orthorhombic dipotassium triselenide (K₂Se₃) in Cmc2₁, -1% (010) biaxial strain; CHGNet 0.3.0 (machine-learned potential) (remark: doubtful: it relaxed to a cell whose proportions differ from the given one's by over 8%); volume: 33.2 Å³/atom [lab value: unstrained K2Se3 (Cmc21): volume 30.89 Å³/atom (diffraction)]